DFT results

When monoclinic double perovskite Sr<sub>2</sub>InNbO<sub>6</sub> is calculated with r2SCAN, the calculated bandgap is 4.22 eV.
We ran PBE0 on hexagonal SrIn<sub>2</sub>As<sub>2</sub> (No. 194) and found that its calculated bandgap is 0.70 eV.
Experiment gives RbCaF3 (Pm-3m) a band gap of 10.9 eV. We ran r2SCAN0 on cubic rubidium calcium trifluoride (No. 221) and found that its calculated bandgap is 10.01 eV.
When CdGeAs2 (I-42d) is measured, the band gap is 0.53 eV. When chalcopyrite cadmium germanium diarsenide is calculated with PBE+D3, the calculated bandgap is 0.00 eV.
We ran HSE06+D3 on covellite cupric sulfide (No. 194) and found that its calculated bandgap is 0.00 eV.
When monoclinic Ba<sub>6</sub>BiB<sub>3</sub>S<sub>12</sub> (No. 14) is calculated with revPBE+D3, the calculated bandgap is 2.52 eV.
In experiments on LiGaSe2 (Pna21), the band gap is 3.13 eV (295 K, optical transmittance). When orthorhombic lithium selenogallate is calculated with r2SCAN0, the calculated bandgap is 4.25 eV.
When orthorhombic barium diiodide is calculated with revTPSS, the calculated bandgap is 3.47 eV.
When TlCr5Se8 (C2/m) (on the r2SCAN structure) is calculated with r2SCAN with its own U and V, the calculated bandgap is 0.29 eV.
When CsInTe2 (I4/mcm) is measured, the band gap is 2.16 eV. When CsInTe2 (C2/c) is calculated with rev-vdW-DF2, the calculated bandgap is 1.32 eV.
When SnO (P4/nmm) is measured, the band gap is 0.7 eV (indirect, approximate). We ran r2SCAN+D4 on romarchite (tin(II) oxide) and found that its calculated bandgap is 0.14 eV.
As measured, HgCl2 (Pnma) has an optical gap of 4.45 eV (300 K, optical absorption edge). We ran HSE06 on orthorhombic mercury dichloride (No. 62) (remark: it relaxed far from the starting structure) and found that its calculated bandgap is 4.44 eV.
Experimentally, CoSb3 (Im-3) has a band gap of 0.23 eV (skutterudite). We ran BEEF-vdW on skutterudite cobalt triantimonide and found that its calculated bandgap is 0.00 eV.
We ran PBE+U on KV2O4(IO3)3 (Ima2) and found that its calculated bandgap is 1.79 eV.
When orthorhombic europic fluoride (No. 62) is calculated with revPBE+D3, the calculated bandgap is 0.00 eV.
Experiment gives ZnSc2S4 (Fd-3m) a band gap of 2.07 eV (powder, diffuse reflectance). We ran r2SCAN+D4 on ZnSc<sub>2</sub>S<sub>4</sub> thiospinel and found that its calculated bandgap is 0.91 eV.